K2Zn(CN)4 (Fd-3m) | B3LYP | calculated band gap: 8.20 eV
Bi12TiO20 (I23) | HSEsol | calculated band gap: 3.47 eV [measured: band gap = 3.1 eV (optical absorption edge)]
Tl2BiP2S7 (C2/c), on the r2SCAN+rVV10 structure | DD-RSH-CAM with spin-orbit coupling | calculated band gap: 2.60 eV
K2Sn2S5 (C2/c), on the r2SCAN+rVV10 structure | DD-r2SCANH with spin-orbit coupling | calculated band gap: 2.99 eV [measured: band gap = 2.36 eV (monoclinic)]
cubic perovskite potassium tantalate, on the r2SCAN structure | CAM-B3LYP | calculated band gap: 6.65 eV [measured: band gap = 3.5 eV (powder, diffuse reflectance)]
NaAsS2 (P2_1/c), on the r2SCAN structure | G0W0@HSE06 | calculated band gap: 2.74 eV [measured: band gap = 2.23 eV]
Tl2SnS3 (C2/m), on the r2SCAN+rVV10 structure | r2SCANh | calculated band gap: 1.55 eV [measured: band gap = 1.44 eV (indirect)]
T′-neodymium cuprate | MS2 (remark: 4f levels left out) | calculated band gap: 0.61 eV
Cu2CdSiS4 (Pmn21), on the r2SCAN structure | CAM-B3LYP | calculated band gap: 5.14 eV [measured: band gap = 2.45 eV (wurtz-stannite, 300 K, indirect)]
spinel cadmium indate, on the r2SCAN structure | PBEsol with ACBN0's U's | calculated band gap: 3.45 eV
lithium aluminate (P4_12_12) | HSE06 | calculated band gap: 6.54 eV
Ruddlesden–Popper Sr3Ti2O7 (I4/mmm), on the r2SCAN structure | CAM-B3LYP | calculated band gap: 6.53 eV [measured: band gap = 3.44 eV (powder, 295 K, diffuse reflectance)]
K2PdSe10 (Pbam), on the r2SCAN+rVV10 structure | DD-RSH-CAM with r2SCAN's spin-orbit coupling | calculated band gap: 1.97 eV
K2SiO3 (P21/c) | HSE06+D3 | calculated band gap: 5.75 eV
sodium trititanate (P2_1/m), on the r2SCAN structure | HLE17 | calculated band gap: 3.20 eV [measured: optical gap = 3.7 eV (pristine, undoped, UV-vis diffuse reflectance)]
body-centered tetragonal niobium dioxide (I4_1/a) | HSE06 | calculated band gap: 1.46 eV [measured: band gap = 0.88 eV]
boron subphosphide (R-3m), on the r2SCAN structure | G0W0@r2SCAN | calculated band gap: 3.36 eV [measured: band gap = 3.3 eV (300 K, indirect)]
cubic BAs (F-43m), on the r2SCAN structure | PBEsol with ACBN0's U's | calculated band gap: 1.30 eV [measured: band gap = 1.82 eV (cubic (zinc blende), single crystal, 300 K, UV-visible absorption)]
Ga4SnSe7 (Pc), on the r2SCAN+rVV10 structure | B3LYP | calculated band gap: 2.93 eV [measured: band gap = 2.55 eV]
Na2CdGe2S6 (Cc) | HSE06+D3 | calculated band gap: 3.49 eV
Pb2V2O5(SeO3)2 (P-1) | HSE06, corrected for spin-orbit coupling | calculated band gap: 3.79 eV [measured: Pb2V2O5(SeO3)2 (triclinic): band gap = 2.39 eV]
BaSn2S5 (Pccn), on the r2SCAN+rVV10 structure | r2SCAN0 | calculated band gap: 3.42 eV [measured: BaSn2S5 (orthorhombic): band gap = 2.35 eV (single crystal, approximate value)]
lead tetraborate (Pmn2_1) | HSEsol | calculated band gap: 5.52 eV
Rb4Ge(P2Se6)2 (Pca2_1), on the r2SCAN+rVV10 structure | G0W0@HSE06 | calculated band gap: 3.00 eV [measured: Rb4Ge(P2Se6)2 (orthorhombic): band gap = 2.0 eV]